Compound & Symmetry & System & Theory & Result \\
\hline
Li₃MgAlTe₂Se₂ & Pnma & - & r2SCAN+rVV10 & calculated density 3.73 g/cm³; cohesive energy E_c 3.45 eV per atom \\
CuMoO₄ & I4̄ & - & r2SCAN+U & calculated density 3.91 g/cm³; energy above the convex hull of competing phases 57 meV atom⁻¹ \\
GaIn3Sb4 at −0.3% strain & - & - & VASP (mBJ) & bimolecular radiative recombination coefficient B 0.180 10⁻¹⁰ cm³/s; log₁₀ C_p (direct Auger) -26.26 cm⁶/s; height of the lowest X or L conduction-band minimum 0.306 eV \\
KBaPt4 & F-43m & - & r2SCAN+rVV10 & calculated density 13.24 g/cm³; energy above the convex hull of competing phases -25 meV atom⁻¹; cohesive energy E_c 5.23 eV per atom; density of states at the Fermi level 0.27 per eV per atom \\
Sr₂CuO₂Br & R3̄m & - & DD-r2SCANH with spin-orbit coupling & minimum direct energy gap less the fundamental gap with the dielectric-dependent hybrid DD-r²SCANH 0.06 eV \\
CsPH₂ & Imm2 & - & r2SCAN meta-GGA & calculated density 2.56 g/cm³; cohesive energy E_c 2.56 eV per atom \\
Li₄SiTeS₃ & Pnma & - & r2SCAN meta-GGA & magnetization M 0.00 μB per atom \\
YBC₃ & Pmm2 & spin polarization neglected & r2SCAN+rVV10 & calculated E_gap 0.00 eV \\
Mo2BC & Cmcm & - & r2SCAN meta-GGA & volume 10.3 Å3/atom \\
germanium containing 10^19.92 Ga atoms/cm³ and 10^16 Sb atoms/cm³, heat-treated at 300 °C following growth in a 10^−1 bar hydrogen ambient at 900 °C & - & - & VASP (PBEsol with hybrid band edges) & common logarithm of the number of holes per cubic centimeter 19.92; acceptor energy level 0.00817 eV; log10 of the compensating charge concentration in cm⁻³ 15.92; supersaturation of the dopant -0.508 eV \\
ZnSbF₇ & Imma & - & r2SCAN+rVV10 & magnetization M 0.00 μB per atom \\
half-Heusler HfPtGe & F4̄3m & - & HSE06 hybrid DFT & calculated minimum direct band gap 2.07 eV \\
LaAl₆ & P4₂/mnm & - & r2SCAN meta-GGA & magnetization M 0.00 μB per atom \\
CsPO₃ & Pnma & - & GW (G0W0 from r2SCAN) & calculated E_gap 8.37 eV \\
Al2O3: α-Al2O3 with 1 Al, 1 F and 2 N added, and 3 O removed, in charge state +2, structure 3cfcc1 & - & - & our DFT code (PBEsol) & E − E_initial -0.29 eV \\
neutral charge state of OV in 3C-SiC under an applied strain of (+0.15, +0.15, −2)% & - & - & ΔSCF r2SCAN & ZPL position 1.121 eV \\
(0001) NaLu₃C surface & P3̄m1 & - & r2SCAN+rVV10 & E_surf 0.58 J m⁻² \\
MgPdAg₄Zn₄ & R3̄m & - & r2SCAN meta-GGA & calculated density 8.79 g/cm³; energy above the convex hull of competing phases 43 meV atom⁻¹; cohesive energy E_c 2.49 eV per atom; density of states at the Fermi level 0.28 per eV per atom \\
MgGe₁₄MoO₃₂ & Cmmm & - & HSE06 hybrid DFT & calculated E_gap with SO coupling 3.07 eV \\
surface of HS–Si–Si(CH₂)–CH₃ dimers at a strain of +2% & - & - & DFT (PBE) & strain and steric energy 1.17 eV per dimer; ionisation energy 4.25 eV \\
K2SrBr3Cl & P-4 & - & r2SCAN meta-GGA & ΔH_f -2.24 eV per atom \\
−1%-strained H–Si–CH₂–Si(NH)–OCH₃ dimer & - & - & DFT (PBE) & strain and steric energy 1.38 eV per dimer; ionisation energy 3.33 eV \\
YSF & P6₃mc & - & an estimate of Ce³⁺'s light (PBEsol ΔSCF and a learned potential's force constants) & estimated Stokes shift for trivalent cerium 0.35 eV; estimated spectral width of each of the two luminescence bands of trivalent cerium at room temperature 233 meV \\
KBaP7 & P21/m & - & HSE06 hybrid DFT & calculated minimum direct band gap 2.40 eV \\